{"formula": "In2GaPAs2", "sg": "Pm", "xc": "HSE06", "calculated minimum direct band gap [eV]": 0.633, "median optical transition energy [eV]": 4.488}
{"formula": "BP", "sg": "P63/mmc", "case": "ε_biax = -1.5% in the (0001) plane", "xc": "HSE06", "calculated minimum direct band gap [eV]": 1.252, "directional harmonic mean hole mass ⟨1/mh*⟩⁻¹ [m_e]": 0.335, "expt.": "BP (F-43m): smallest direct gap 4.25 eV (film, photo- and electroreflectance)"}
{"formula": "TlHBr2", "sg": "I4/mcm", "case": "+1.5% [110]/[001] shear strain", "xc": "HSE06", "calculated minimum direct band gap [eV]": 3.456, "directional harmonic mean hole mass ⟨1/mh*⟩⁻¹ [m_e]": 0.604, "E_strained − E_unstrained [meV/atom]": 0.111, "shear stress τ [GPa]": 0.074}
{"formula": "ordered Hg0.5Zn0.5O", "sg": "R-3m", "case": "ε_biax = -1.6% in the (10-10) plane", "xc": "HSE06", "remark": "doubtful: a label or description may not fit the structure that was computed", "calculated minimum direct band gap [eV]": 2.603, "directional harmonic mean hole mass ⟨1/mh*⟩⁻¹ [m_e]": 1.108, "E_strained − E_unstrained [meV/atom]": 5.525, "average of the two in-plane principal stresses (tension taken as positive) [GPa]": -3.178}
{"formula": "LaYSn2Sb2O12", "sg": "P31m", "case": "+0.75% biaxial strain in the (0001) plane", "xc": "HSE06", "calculated minimum direct band gap [eV]": 3.611}
{"formula": "LuGaB2O6", "sg": "R-3", "xc": "HSE06", "calculated minimum direct band gap [eV]": 7.042}
{"formula": "C7H9NO2Se", "sg": "P1", "xc": "TASK", "calculated minimum direct band gap [eV]": 4.941}
{"formula": "β-As2Te3", "xc": "rev-vdW-DF2", "remark": "doubtful: the gap is so narrow that the bands may be crossed or inverted", "calculated minimum direct band gap [eV]": 0.066, "expt.": "As2Te3 (C2/m): band gap 1.0 eV (298 K)"}